Calculated properties

According to GGA-PBEsol, Co3Ni3Cu (space group Cm) has a volume of 11 Å3/atom.

According to PET-OMat-S (machine-learned potential), CuAl2-type Mo2B ((001) biaxial strain, ε = +0.5%) has a strain energy Es of 0.738 meV atom⁻¹ and an avg. in-plane stress (+ = tension) of 1.917 GPa.

At the mBEEF level, LiHg2InSe2S2 (space group P-4, tetragonal) ((001) biaxial strain, ε = +1%) shows an electron effective mass m* of 0.16 mₑ.

According to r²SCAN+rVV10, Ti2Ru (space group P-3m1, trigonal) has a volume of 15 Å3/atom.

According to DFT-LDA, Au2InSb (space group P4/mmm, tetragonal) has a theoretical band gap Eg of 0.0 eV.

According to r²SCAN+D3(BJ), Te (space group P41, tetragonal) has a volume of 35 Å3/atom. Measurements on Te (P3221) find a volume of 33.77 Å³/atom (diffraction).

According to SevenNet-0+D3(BJ) (machine-learned potential), Ga6AlP6As (space group R3m, rhombohedral) (under 3 GPa) has a volume of 20 Å3/atom.

At the r2SCAN meta-GGA level, SiTe2 (space group Pa-3, cubic) (+1.6% uniaxial strain parallel to [111]) shows a unit-cell edge length a of 6.813 Å, a mass density of 5.952 g/cc, a mean nearest-neighbour (NN) spacing of 2.788 Å, a shortest Te nearest-neighbour distance of 2.778 Å, a first-shell Te bond distance (max.) of 3.411 Å and a mean lateral strain ε_lat of -0.415 %. Measurements on unstrained SiTe2 (phase not stated) find a density of 4.39 g/cm³.

At the r2SCAN meta-GGA level, NaScAsH (space group P63mc, hexagonal) (lattice parameters set to NaAlAsH values) shows a Hill shear modulus of 11.94 GPa, a VRH-averaged elastic modulus E of 33.20 GPa, an elastic stiffness coefficient c11 of 79.44 GPa, an elastic stiffness coefficient c12 of 51.44 GPa and an elastic stiffness coefficient c13 of 51.68 GPa.

According to HSE12s, XA-type Fe2CoSi (+3% (001) biaxial strain, out-of-plane dimension fixed) has a theoretical band gap Eg of 0.0 eV.

At the r2SCAN meta-GGA level, Sr2PtAg (space group R3m, rhombohedral) shows a volume of 35 Å3/atom.

According to GGA-PBEsol, Sn3S (space group P6322) has a mass density of 6.070 g/cc, a mean nearest-neighbour (NN) spacing of 2.843 Å, a unit-cell edge length a of 7.087 Å, a c of 4.883 Å and a mean distance between the tin site and the 2 closest atoms of 2.843 Å.

According to r2SCAN meta-GGA, V2MnSn5Si (space group C2, monoclinic) ((001) biaxial strain, ε = +2.4%) has a first-shell Mn bond distance (max.) of 3.207 Å and a strain perpendicular to the (001) plane of -2.428 %.

At the r2SCAN meta-GGA level, Ir7Pt (space group Fmm2, orthorhombic) (uniaxial ε_[001] = +3%, ε⊥ = 0) shows a theoretical band gap Eg of 0.0 eV.

At the rev-vdW-DF2 level, TaSe2 (space group P-6m2) (+1.5% biaxial strain in the (0001) plane) shows a volume of 22 Å3/atom. When unstrained TaSe2 (P63/mmc) is measured, the volume is 21.67 Å³/atom (diffraction).

At the r2SCAN meta-GGA level, Hf2Ni4ZnGa (space group P-3m1, trigonal) (+0.8% uniaxial strain parallel to [1-100]) shows a density of states within about 0.2 eV of the Fermi energy of 0.613 states/eV per atom, a strain energy Es of 0.447 meV atom⁻¹ and a tension-positive uniaxial stress of 1.322 GPa.